Computed values

| crystal | space group | case | method | remark | result | lab value |
|---|---|---|---|---|---|---|
| ordered Nb0.2Ta0.8 | #139 | on the lattice of NbW4 | DFT (LDA) | - | D(E) averaged from about 0.2 eV below to about 0.2 eV above EF 1.236 states/eV per atom | - |
| Y3Hg2Ga | #123 | - | HSE12s | - | calculated band-gap energy 0.00 eV | - |
| CoMoCu | P4/nmm | on the lattice of TiMoCu | AM05 | - | calculated band-gap energy 0.00 eV | - |
| NbCo2 | Immm | - | SOGGA | - | mean atomic volume 12.4 Å^3/atom | NbCo2 (Fd-3m): volume = 12.95 Å³/atom (diffraction) |
| NaAgLi2ZrO4 | #8 | - | MACE-MPA-0 (machine-learned potential) | - | mean atomic volume 12.8 Å^3/atom | - |
| TiMoN | Pmn21 | - | BEEF-vdW | - | enthalpy of formation -0.83 eV atom⁻¹ | - |
| CaCdSe2 | #123 | - | DFT (PBEsol) | - | elastic modulus C13 31.27 GPa; elastic modulus C33 117.0 GPa; elastic modulus C44 22.16 GPa; Poisson's ratio (Voigt–Reuss–Hill average) 0.283; polycrystalline longitudinal sound velocity 4.313 km/s; transverse sound velocity vt of the polycrystalline aggregate 2.373 km/s | - |
| Hf3TaCN3 | Pmmm | - | MS0 | - | calculated band-gap energy 0.00 eV | - |
| YMoN3 | #40 | +1.5% biaxial strain in the (010) plane, other dimensions held | hybrid DFT (HSE06) | - | calculated band-gap energy 1.95 eV | - |
| strontium yttrium niobate | #12 | - | hybrid DFT (HSE06) | - | mean atomic volume 14.0 Å^3/atom | Sr2YNbO6 (P21/c): volume = 14.05 Å³/atom (293 K, diffraction) |
| NaCuC2 | #123 | +1% uniaxial strain along [100], other dimensions held | DFT (r2SCAN) | doubtful | static εr 6.5 | - |
| SrMgIrGa | #160 | on the lattice of SrMgNiGa | HSE12 | doubtful | mean magnitude of the group velocity on the Fermi surface 5.493 10⁵ m/s | - |
| Al2B2P3Sb | #160 | - | hybrid DFT (HSE06) | - | mean atomic volume 17.6 Å^3/atom | - |
| KScIn2Br6 | R3 | - | HISS+SOC | - | calculated band-gap energy 4.03 eV | - |
| ordered MgYCuAs0.5P1.5 | #8 | - | hybrid DFT (HSE06) | - | calculated band-gap energy 0.88 eV | - |
| NaOsF6 | #166 | - | DFT (r2SCAN) | - | CBM effective mass 5.30 m₀ | - |
| Ru4CN2O | #10 | - | DFT (PBEsol) | - | mean atomic volume 9.9 Å^3/atom | - |
| Ti2Pt | I4/mmm | - | WC | - | D(E) averaged from about 0.2 eV below to about 0.2 eV above EF 0.603 states/eV per atom; mean magnitude of the group velocity on the Fermi surface 4.655 10⁵ m/s | - |
| BaIrCl6 | #166 | - | DFT (r2SCAN) | - | net magnetization 0.12 Bohr magnetons per atom | - |
| Al3GaGeAs2Se | #8 | - | hybrid DFT (HSE06) | - | calculated band-gap energy 1.82 eV | - |
| ZrRuRhGa | F-43m | - | DFT (PBEsol) | - | ρ 10.03 g/cc; average distance from each atom to its closest neighbor 2.697 Å; cell parameter a 6.229 Å; average distance from the Rh site to its 8 nearest neighbors 2.697 Å | - |
| Pt2B | Pnnm | - | PET-OMAD-S (machine-learned potential) | - | mean atomic volume 12.8 Å^3/atom | - |
| aluminum oxide | #148 | - | DFT (r2SCAN) | - | calculated band-gap energy 6.88 eV | Al2O3 (α, R-3c): band gap = 8.8 eV (direct) |
| V3Al4 | Immm | - | r2SCAN+D3(BJ)-ATM | - | D(E) averaged from about 0.2 eV below to about 0.2 eV above EF 0.730 states/eV per atom | - |